## YVO4 (P4/nbm)
DFT (PBEsol) results
B0: 152 GPa
experimental value: YVO4 (I41/amd): bulk modulus = 130 GPa (powder, high-pressure X-ray diffraction in nitrogen)

## Ba2SrAu (P4/mmm, No. 123)
DFT (PBEsol) results
B0: 19 GPa

## PtCoO2 (R-3m, No. 166)
r2SCAN meta-GGA results
B0: 265 GPa

## MgScIrSn (F-43m, No. 216)
PET-OMat-S (machine-learned potential) results
B0: 116 GPa

## Sc2IrAg (P4/mmm)
HSE06 hybrid DFT results
B0: 131 GPa

## Mo2Al2C (P63/mmc)
DFT (PBEsol) results
B0: 154 GPa

## LiAsN2 (I-42d)
PET-MAD-S 1.6 (machine-learned potential) results
B0: 109 GPa

## Sr2Ge (Fm-3m, No. 225)
PET-OMAD-S (machine-learned potential) results
B0: 24 GPa